{"compound": "SrCaSi", "space_group": "Pnma", "experimental value": "volume = 30.63 Å³/atom (diffraction)", "method": "DFT (r2SCAN)", "mean atomic volume [A^3/atom]": 30.2}
{"compound": "KMnTe2", "space_group": "#119", "method": "DFT (r2SCAN)", "bulk modulus B_0 [GPa]": 24}
{"compound": "clinopyroxene CaMnSi2O6", "system": "double counting: following, bands: pbesol, kelvin: 600", "method": "PBEsol+DMFT at 600 K, paramagnetic", "paramagnetic bandgap E_g calculated with DMFT [eV]": 4.7, "max. long-lived local moment m_z (DMFT, PM phase) [μB]": 4.85, "largest DMFT instantaneous on-site magnetic moment (z component) [μB]": 4.87}
{"compound": "Sn7NbS12", "space_group": "#6", "method": "DFT (r2SCAN)", "formation enthalpy [eV atom⁻¹]": -0.57}
{"compound": "Ru4O9", "space_group": "#15", "method": "DFT (r2SCAN)", "mean atomic volume [A^3/atom]": 10.5}
{"compound": "BiCu(CO3)2", "space_group": "#33", "method": "r2SCAN+rVV10", "formation enthalpy [eV atom⁻¹]": -1.26}
{"compound": "Sn3Si", "space_group": "#2", "system": "no spin", "method": "DFT (r2SCAN)", "volumetric mass density [g/cc]": 5.14, "cohesion energy [eV atom⁻¹]": 3.55, "DOS at E_F [per eV per atom]": 0.046}
{"compound": "Ca2Ru2O7", "space_group": "Ima2", "method": "DFT (r2SCAN)", "site magnetic moment (max.) [μB]": 1.49, "volume magnetization μ_0M [T]": 0.00, "energy by which FM order is favored over the best competing order [meV per magnetic atom]": -124.8}
{"compound": "Sc3HfFe2Co2Sn4", "space_group": "#6", "method": "DFT (r2SCAN)", "remark": "the magnetic order is undecided", "site magnetic moment (max.) [μB]": 2.65, "volume magnetization μ_0M [T]": 0.00, "absolute value of the spin polarization at E_F [%]": 0.00, "energy by which FM order is favored over the best competing order [meV per magnetic atom]": -48}
{"compound": "Gd2SnO5", "space_group": "P212121", "method": "r2SCAN+rVV10", "remark": "the magnetic order is undecided", "magnetization M [μB/atom]": 0.00}
{"compound": "Zn6SbAs3", "space_group": "#206", "method": "HSE06+D3", "formation enthalpy [eV atom⁻¹]": -0.08}
{"compound": "Ru2VO7", "space_group": "#14", "method": "r2SCAN+rVV10", "computed energy band gap [eV]": 0.21}